DFT results

Task: estimate the LDA result for Cd3Ga2SiO8 [Cm, monoclinic].
Answer: formation energy -1.9 eV/atom

Measurements on SrNbO3 (Pnma) find a volume of 13.07 Å³/atom (diffraction).
Q: What does SevenNet-l3i5 (machine-learned potential) give for cubic perovskite SrNbO3?
A: The cell volume per atom is 14 A^3/atom.